Calculated properties

With DFT (PBE), we obtain for CuPt-ordered In0.5Ga0.5P an a-axis length of 4.053 Å, a c-axis lattice parameter of 19.93 Å, a crystallographic density D_x of 4.331 g/cm³, an avg. NN distance r_NN of 2.434 Å, a shortest Ga nearest-neighbour distance of 2.377 Å and a distance from gallium to the furthest atom in its first coordination sphere of 2.454 Å.

With DFT (PBEsol), we obtain for alpha-LiAlO2 (R-3m) (+1.5% biaxial strain in the (0001) plane, other dimensions held) an average electron effective mass of 0.50 m₀.

With DFT (PBE), we obtain for orthorhombic LiCoPO4 (Pnma) (uniaxial strain ε = +1.5% along [010]) a cell volume per atom of 10.3 Å^3/atom. Experimentally, unstrained LiCoPO4 (Pnma) has a volume of 10.15 Å³/atom (298 K, diffraction).

Calculations on rhombohedral AsFeNi2O6 (R3) with DFT (PBE) yield a crystallographic density D_x of 5.838 g/cm³, an avg. NN distance r_NN of 1.923 Å, an a-axis length of 4.964 Å and a c-axis lattice parameter of 13.76 Å.

With DFT (PBE), we obtain for pyrite-type PtAs2 a calculated minimum direct energy gap of 1.017 eV.

With revPBE+D3(BJ), we obtain for γ-Ge3N4 (Fd-3m) a cell volume per atom of 10.0 Å^3/atom.

Calculations on monoclinic Cr3SnO8 (C2/m) (at 3 GPa) with DFT (PBEsol) yield a distance from tin to the furthest atom in its first coordination sphere of 2.050 Å and a volume strain ε_V of -1.272 %.

Calculations on rhombohedral Cs4CdNi3F12 (R-3m) (+2.4% (0001) biaxial strain) with r2SCAN meta-GGA yield a largest on-site spin moment of 1.750 μ_B, a strain energy of 4.600 meV/atom and a mean biaxial stress (tension positive) of 2.067 GPa.

With MACE-MPA-0 (machine-learned potential), we obtain for cubic LuIn3 (Pm-3m) a Voigt–Reuss–Hill shear modulus of 28.80 GPa, a Young's modulus E in the Hill approximation of 73.62 GPa, a C11 of 84.08 GPa, a C12 of 40.96 GPa, a C44 of 34.95 GPa and a polycrystalline Poisson's ratio ν (Hill average) of 0.278.

With DFT (PBE), we obtain for monoclinic ZrTi3Ge4Si4 (C2) (uniaxial strain ε = -0.5% along [001]) a cell volume per atom of 15.9 Å^3/atom.

Calculations on orthorhombic TaNbV2N4 (Pmm2) (+3% (001) biaxial strain) with DFT (PBEsol) yield an average DOS within approximately ±0.2 eV of the Fermi level of 0.102 states/eV per atom, a strain energy of 39.81 meV/atom and a mean biaxial stress (tension positive) of 21.40 GPa.

With DFT (PBE), we obtain for a two-dimensional structure of GaTe an average electron effective mass of 0.27 m₀.